Calculated properties

(110) Sr4PbS5 surface in No. 87, film thickness 13.3 Å / HSE06 / theoretical direct band gap: 3.183 eV
Ag2InBS4 in I-4, (100) surface, 8.3 Å film / HSE06 / theoretical direct band gap: 2.533 eV
(010) Cd4HgS5 surface in No. 44, film thickness 10.3 Å / HSE06 / theoretical direct band gap: 2.135 eV
Ge2SeTe in No. 11 / GW (G₀W₀@r²SCAN) / theoretical direct band gap: 0.508 eV
SrCu2SiS4 in I-42m, (100) surface, 9.2 Å film / LDA / theoretical direct band gap: 1.594 eV [experiment: bulk SrCu2SiS4 (P31): smallest direct gap = 3.4 eV (powder, diffuse reflectance)]
Cs5CuBi2 in No. 166 / HSEsol / theoretical direct band gap: 1.270 eV
(11-20) CdAl4As4Se surface in No. 160, film thickness 8.1 Å / r2SCAN / theoretical direct band gap: 1.859 eV
(001) CdHfF6 surface in No. 225, film thickness 12.6 Å / optPBE-vdW / theoretical direct band gap: 5.116 eV
In2AsSb in Pmc21, (110) surface, 3.9 Å film / HSEsol / theoretical direct band gap: 1.983 eV [experiment: InAs0.50Sb0.50 (alloy, zinc blende, F-43m): band gap = 0.11 eV (film, 5 K, magneto-infrared transmission)]
(010) Ga2Al2PSb3 surface in No. 8, film thickness 6.3 Å / HSE06 / theoretical direct band gap: 0.730 eV
(010) Li3TaO4 surface in No. 12, film thickness 7.6 Å / PBEsol / theoretical direct band gap: 1.855 eV [experiment: bulk Li3TaO4 (alloy, Fm-3m): smallest direct gap = 4.95 eV (diffuse reflectance)]
Ge3O4, (010) slab, approximately 12 Å thick, with S on the outermost O sites / HISS / theoretical direct band gap: 2.637 eV
CdGaAsS in No. 160 / MS-B86bl / theoretical direct band gap: 0.766 eV
layered perovskite Sr2TiO4 / HSEsol / theoretical direct band gap: 3.631 eV
CdSn2O2Br2 in No. 12, atomically thin sheet, thickness 1 layer / r²SCAN+rVV10 / theoretical direct band gap: 2.875 eV
(100) GaAl4PSb4 surface in No. 44, film thickness 4.3 Å / HISS / theoretical direct band gap: 2.400 eV
(010) Sc3GaAlN5 surface in No. 44, film thickness 8.8 Å / SCAN+rVV10 / theoretical direct band gap: 1.210 eV
InSbS4 in No. 10 / LDA / theoretical direct band gap: 0.559 eV
orthorhombic SiAs2 in No. 55 / evGW0@r²SCAN / theoretical direct band gap: 1.854 eV
Cu2TeBr6 in No. 148, atomically thin sheet, 2-layer slab / HISS / theoretical direct band gap: 2.993 eV / directional harmonic mean hole mass ⟨1/mh*⟩⁻¹: 2.342 m₀
(11-20) Al2B2P3Sb surface in No. 160, film thickness 9.1 Å / r2SCAN / theoretical direct band gap: 0.909 eV
(100) MgZn2WN4 surface in No. 121, film thickness 7.0 Å / HISS / theoretical direct band gap: 1.477 eV
(110) BaGeP2 surface in No. 122, film thickness 10.2 Å / r2SCAN / theoretical direct band gap: 1.628 eV
suredaite (PbSnS3) / HISS / theoretical direct band gap: 1.761 eV [experiment: band gap = 1.05 eV (orthorhombic)]